| compound | space group | system | functional | remark | result | lab value |
|---|---|---|---|---|---|---|
| Sc3RuPt2 | P4/mmm | - | PBEsol | - | ΔHf -1.0 eV/atom | - |
| orthorhombic Be2Cd2SeTe3 | Amm2, #38 | - | MS-B86bl | - | atomic volume 27 Å^3/atom | - |
| trigonal PbV2O6 (lead vanadium oxide) | P-31m, #162 | - | HSE12s | - | calculated minimum direct energy gap 1.984 eV; hole effective mass (harmonic mean over directions) 0.569 mₑ | PbV2O6 (Pnma): band gap = 2.6 eV |
| monoclinic BeZn2Ge3As6 | C2, #5 | - | r2SCAN | - | frequency of the lowest Γ-point optical mode (negative values denote imaginary frequencies) 78.99 cm⁻¹ | - |
| monoclinic ordered Cd0.75Hg0.25Se | Cm, #8 | - | HSE06 | doubtful: it includes the strain energy of another functional's geometry | enthalpy of mixing ΔH_mix from the P63mc end members CdSe and HgSe 2.009 meV per atom | - |
| InGa2BAs3P | Cm | - | HSE06 | - | hole effective mass (harmonic mean over directions) 0.153 mₑ; enthalpy of mixing ΔH_mix from the Cm end members InGa2BAs4 and InGa2BP4 9.923 meV per atom | - |
| orthorhombic intermetallic Ta6MoRh | Cmmm, #65 | - | HSE06 | - | incompressibility 227 GPa | - |
| rhombohedral CsRbK2ZnAs2 | R3m, #160 | - | HSE06 | - | atomic volume 41 Å^3/atom | - |
| monoclinic K2SbBr5 | C2, #5 | - | r2SCAN | doubtful | conduction-band effective mass 0.51 mₑ | - |
| cubic LiYPdGe (lithium yttrium palladium germanide) | F-43m, #216 | - | LDA | - | frequency of the lowest Γ-point optical mode (negative values denote imaginary frequencies) 141.3 cm⁻¹ | - |
| trigonal ZrMoCN | P31m, #157 | - | PBEsol | - | elastic modulus C33 495.6 GPa; elastic modulus C44 124.7 GPa; isotropic Poisson ratio (VRH) 0.313; polycrystalline longitudinal sound velocity 7.332 km/s; transverse sound velocity vt of the polycrystalline aggregate 3.824 km/s; Debye temperature from elastic wave velocities 558.3 K | - |
| cubic intermetallic CaPbScIn | F-43m, #216 | - | MS2 | - | average DOS within approximately ±0.2 eV of the Fermi level 0.715 states/eV per atom; mean Fermi speed 5.375 10⁵ m/s | - |
| tetragonal TiS2 (titanium sulfide) | P4_2/mnm, #136 | P = 4 GPa | r2SCAN | - | frequency of the lowest Γ-point optical mode (negative values denote imaginary frequencies) 18.43 cm⁻¹ | - |
| tetragonal LaOsSi3 (lanthanum osmium silicide) | I4mm, #107 | constrained to the LaFeSi3 lattice | HSE06 | - | average DOS within approximately ±0.2 eV of the Fermi level 0.281 states/eV per atom | - |
| tetragonal intermetallic AuAg4 | I4/m, #87 | P = 5 GPa | r²SCAN+SOC | - | atomic volume 17 Å^3/atom | - |
| tetragonal ordered Ga0.2Al0.8N | I4/m, #87 | +1.5% uniaxial deformation along [001] | evGW0@r²SCAN | - | calculated minimum direct energy gap 5.645 eV | - |
| hexagonal SrAuSb (strontium gold antimonide) | P-6m2, #187 | - | BEEF-vdW | - | average DOS within approximately ±0.2 eV of the Fermi level 0.100 states/eV per atom | - |
| trigonal Co2AlGe2 (cobalt aluminum germanide) | P-3m1, #164 | - | PBEsol | - | average DOS within approximately ±0.2 eV of the Fermi level 0.369 states/eV per atom; shear modulus (VRH average) 73.89 GPa; Hill-averaged Young's modulus 191.6 GPa; elastic modulus C11 241.1 GPa; elastic modulus C12 92.65 GPa; elastic modulus C13 102.0 GPa | - |
| Rb4Au4Se2TeS | Imm2 | - | r²SCANh+SOC | - | calculated band-gap energy 2.6 eV | - |
| tetragonal B2NP | P-4m2, #115 | under biaxial strain of +2% in the (001) plane | r2SCAN | - | energy relative to the unstrained structure 10.51 meV per atom; direction-averaged in-plane stress σip (positive for tension) 9.625 GPa | - |
| gamma-CuI | F-43m | at 0.5 GPa | LDA | - | isotropic Poisson ratio (VRH) 0.360; polycrystalline longitudinal sound velocity 3.636 km/s; transverse sound velocity vt of the polycrystalline aggregate 1.702 km/s; Debye temperature from elastic wave velocities 194.8 K | CuI (zincblende, F-43m) at ambient pressure: longitudinal speed of sound = 2.797 km/s (single crystal, 300 K, Hill average of single-crystal constants, ultrasonic pulse), Debye temperature = 181 K |
| monoclinic HfTiMo2Si4 (hafnium titanium molybdenum silicide) | Pm, #6 | - | PBEsol | - | frequency of the lowest Γ-point optical mode (negative values denote imaginary frequencies) 116.2 cm⁻¹ | - |
| rhombohedral NaN3 (sodium nitride) | R-3m, #166 | - | HSE06@PBE | - | calculated band-gap energy 5.3 eV | - |
| cubic NaYOsH6 (sodium yttrium osmium hydride) | F-43m, #216 | P = 4 GPa | PBEsol | - | calculated band-gap energy 2.8 eV | - |